1. B2NP [R3m], neutral B-on-P antisite (site 2 of 2), 32-atom cell: r2SCAN mean outward shift of the defect site's first shell of neighbours -0.132 Å, largest shift of a host atom 0.134 Å
2. orthorhombic Si6VW2(001) [C222, #21], 12.9 Å slab: PET-OMAD-S (machine-learned potential) surface energy 2.04 J/m2
3. monoclinic AlCu4Mg19Pd8 [Cm, #8]: r2SCAN lattice constant a 11.20 Å, lattice constant b 8.816 Å, lattice constant c 10.86 Å
4. monoclinic copper trifluoride (CuF3) [C2/m, #12], 2D sheet, layer number N = 1: r²SCAN+D3(BJ) cleavage energy 0.21 J/m2
5. orthorhombic GaGe2Ir(110) [Cmcm, #63], 7.1 Å slab: PBEsol surface energy 1.38 J/m2
6. trigonal LaO6RuSb [P312, #149], substitutional bismuth on the ruthenium site, 1 out of 6: r2SCAN net spin moment of the cell 11 μB, largest spin moment on one atom 1.479 μB
7. monoclinic AlAs2In2Sb(010) [Cm, #8], 6.5 Å slab: HSE12 electron affinity 4.35 eV
8. Ca4Al6O13 [I-43m]: LDA theoretical widest gap near the Fermi level 3.958 eV, theoretical gap between filled and empty levels 3.958 eV
9. tetragonal iron digermanide (FeGe2) [I4/mcm, #140]: HSE06 density of states within about 0.4 eV of the Fermi level 0.223 states/eV per atom, spin polarisation near the Fermi level 31.45 %, largest spin moment on one atom 2.543 μB; vs lab value: ordered moment = 1.2 μB (for Fe)
10. tetragonal Co2LaPSi [I4mm, #107], neutral missing silicon atom, 25-atom cell, chemical potentials of the pure elements: HSE06 (remark: doubtful: it includes the strain energy of another functional's geometry) defect formation energy 2.53 eV
11. tetragonal Bi4CsK2RbSr4 [I4mm, #107]: PBEsol mean electron mass 0.16 m_e
12. orthorhombic CsHgRbSn [Amm2, #38], neutral missing mercury atom, 32-atom host supercell: r2SCAN mean outward shift of the defect site's first shell of neighbours -1.196 Å, largest shift of a host atom 1.324 Å
13. Al2InZn2, (100) thin film, slab thickness of about 10 Å, surface indexed in the ordered cell: PBEsol (remark: doubtful) density of states within about 0.2 eV of the Fermi level 0.410 states/eV per atom
14. monoclinic Mo2NbS8V [Cm, #8], neutral antisite sulfur on the molybdenum sublattice (site 1 of 2), 24-atom cell, chemical potentials of the pure elements: r²SCAN+D3(BJ) defect formation energy 4.87 eV
15. monoclinic In5Te6 [C2/m, #12], neutral carbon interstitial defect, 33-atom simulation cell, In-rich chemical potentials: PBEsol defect formation energy 3.42 eV
16. Pd8Al, (001) film, about 8 Å thick, with Si for the outermost Al: PBEsol work function 5.10 eV
17. orthorhombic Cu2In(001) [Cmcm, #63], 4.3 Å slab: MACE-MPA-0 (machine-learned potential) surface energy 0.71 J/m2
18. tetragonal Al4PtSi [P4/mmm, #123], substitutional copper on the silicon site, 1 out of 4: WC density of states within about 0.4 eV of the Fermi level 0.268 states/eV per atom
19. In7Te10 [R32], Mg substituting for In (site 1 of 3), 1 in 14: PBEsol substitution energy -0.03 eV
20. tetragonal CuIr2Sc3 [P4/mmm, #123], neutral antisite scandium on the iridium sublattice, 24-atom host supercell: SOGGA density of states within about 0.4 eV of the Fermi level 0.646 states/eV per atom
21. triclinic CsH4K3S2Se2 [P1, #1]: PBEsol theoretical band gap 2.74 eV
22. Cu3Au-type Cu3Pt, substitutional zirconium on the copper site, 1 out of 24: HISS density of states within about 0.4 eV of the Fermi level 0.185 states/eV per atom
23. hexagonal Ge2Pd6Sb(10-10) [P-62m, #189], 12.3 Å slab: r2SCAN surface energy 1.33 J/m2
24. Ag2F4Pd, (010) thin film, thickness: approx. 9 Å, indexing: ordered cell, substitution: Br for outermost F: PBEsol mean distance to the nearest neighbour 2.146 Å, height between the outermost atoms 9.100 Å, distance from a replaced site to the nearest atom of the rest of the film 2.405 Å
25. orthorhombic Ag2Se3Si(100) [Cmc2_1, #36], 6.0 Å slab: HSE06 electron affinity 3.56 eV
26. tetragonal Al5Co4Nb [P4/mmm, #123], neutral missing niobium atom, 40-atom host supercell: PBEsol density of states within about 0.4 eV of the Fermi level 0.495 states/eV per atom
27. tetragonal MoTa4 [I4/mmm, #139]: PBEsol density of states within about 0.2 eV of the Fermi level 1.137 states/eV per atom
28. Rh2Pt3 [I4/mmm], neutral Rh vacancy, 45-atom cell, Rh-rich: r²SCAN+SOC defect formation energy 0.95 eV
29. orthorhombic Mo5N4W3 [Pmm2, #25]: r²SCAN-L density of states within about 0.4 eV of the Fermi level 0.647 states/eV per atom
30. tetragonal FeMoV6 [P4/mmm, #123], neutral missing vanadium atom (site 1 of 3), 32-atom cell, chemical potentials of the pure elements: MACE-MPA-0 (machine-learned potential) defect formation energy 2.06 eV
31. orthorhombic CdMgO2(010) [Pmmn, #59], 4.5 Å slab: r²SCAN+D3(BJ) ionization energy 5.12 eV
32. orthorhombic FeScZr2(100) [Pnma, #62], 9.4 Å slab: PBEsol work function 3.53 eV